At the DFT-PBEsol level, an isolated sheet of In3AlGa2Se6 (remark: doubtful) shows an E_vac − E_CBM of 4.2 eV.

At the rSCAN level, the (010) surface of Pb5S4Se (C2/m) (8.6 Å film) shows an E_vac − E_CBM of 3.3 eV.

According to DFT (LDA), an isolated sheet of rhombohedral BiSbSeTe2 (R3m, rhombohedral) (number of layers: 2) (remark: doubtful) has an E_vac − E_CBM of 4.5 eV.

At the DFT-PBE level, the (001) surface of rock-salt MgS (Fm-3m) (12.9 Å film) shows an E_vac − E_CBM of 2.8 eV.

According to HSE06@PBE, a sheet of W2Se3Te (C2/m) (2 layers) has an E_vac − E_CBM of 3.1 eV.

According to PBE+D3(BJ), an isolated sheet of monoclinic In6Se3Te2S (Cm, monoclinic) (1 layer thick) (remark: doubtful) has an E_vac − E_CBM of 4.1 eV.

At the DFT-PBE level, a trigonal ordered Mg0.5Zn0.5O(11-20) slab (P3m1, trigonal) (6.5 Å thick) shows an E_vac − E_CBM of 3.1 eV.

According to PBE+D3, the (11-20) surface plane of akimotoite (MgSiO3) (R-3, rhombohedral) (9.4 Å thick) has an E_vac − E_CBM of 3.0 eV.

According to DFT-HSE06, a slab model of the (110) surface of KF (thickness ≈ 11 Å) has an E_vac − E_CBM of 0.9 eV.

At the HSE06@PBE level, a rock-salt NaCl(110) slab (4.0 Å thick) shows an E_vac − E_CBM of 1.8 eV. Experiment gives NaCl (Fm-3m) an electron affinity of 0.5 eV (single crystal, from Ag vacuum threshold minus Ag contact barrier, internal photoemission threshold).

According to HSE06@PBE, a tetragonal Na4H3F(110) slab (P4/mmm, tetragonal) (7.2 Å thick) has an E_vac − E_CBM of 0.7 eV.

At the PBE+D3 level, the (010) surface of orthorhombic CsPbBr3 (Pnma) (6.8 Å film) shows an E_vac − E_CBM of 2.3 eV.

At the DFT-HSE06 level, a rock-salt CsCl(110) slab (Fm-3m, cubic) (9.8 Å thick) shows an E_vac − E_CBM of 1.0 eV.

According to HSEsol, an isolated sheet of monoclinic HfSnS2Se2 (Pm, monoclinic) (number of layers: 2) (remark: doubtful) has an E_vac − E_CBM of 6.3 eV.

According to DFT-PBE, an isolated sheet of Si4H has an E_vac − E_CBM of 3.7 eV.

At the DFT-PBEsol level, an orthorhombic AgBiS(010) slab (Pnma, orthorhombic) (4.4 Å thick) shows an E_vac − E_CBM of 4.6 eV.

At the r2SCAN+SOC level, a trigonal ordered Si0.5Ge0.5(11-20) slab (P3m1, trigonal) (H-terminated 8.0 Å slab) shows an E_vac − E_CBM of 3.3 eV.

According to DFT-PBE, a sheet of HfSSe (P3m1) (3 layers) (remark: doubtful) has an E_vac − E_CBM of 5.1 eV.

At the DFT-r2SCAN level, an isolated sheet of rhombohedral SnTe (R-3m, rhombohedral) (1 layer thick) shows an E_vac − E_CBM of 3.8 eV. Experiment gives SnTe (cubic, Fm-3m) an electron affinity of 4.5 eV (298 K).

According to PBE+D3(BJ), an isolated sheet of Bi3Sb3Se5S4 has an E_vac − E_CBM of 5.0 eV.

At the DFT (LDA) level, the (001) surface of ZrOS (P213) (5.7 Å film) shows an E_vac − E_CBM of 3.5 eV.

At the DFT (LDA) level, an isolated sheet of alpha-GeSe (number of layers: 3) shows an E_vac − E_CBM of 3.8 eV. Experiment gives GeSe (Pnma) an electron affinity of 4.27 eV (ionisation energy less the band gap).

At the HSE06@PBE level, the (010) surface of BiSI (Pnma) (6.2 Å film) shows an E_vac − E_CBM of 3.8 eV. Experiment gives BiSI (Pnma) an electron affinity of 4.3 eV (film, nanostructure, UPS ionisation energy minus optical gap).

According to DFT-PBE, a rhombohedral NaYS2(11-20) slab (R-3m, rhombohedral) (5.9 Å thick) has an E_vac − E_CBM of 2.9 eV.